First-principles data

monoclinic MoTi7N8 in P2/m, monoclinic by PET-OMAD-S (machine-learned potential) => shear modulus (Hill average) 148.7 GPa, Young's modulus (Hill average) 379.7 GPa
tetragonal niobium nitride in I41md, tetragonal by PBE => shear modulus (Hill average) 232.1 GPa, Young's modulus (Hill average) 558.4 GPa, elastic constant C11 687.1 GPa, elastic constant C12 141.8 GPa, elastic constant C13 139.4 GPa [observed: NbN (hexagonal epsilon-NbN, P63/mmc): shear modulus 200.5 GPa (ceramic, 300 K, ultrasonic interferometry); NbN (ε, hexagonal, P63/mmc): Young's modulus 480 GPa]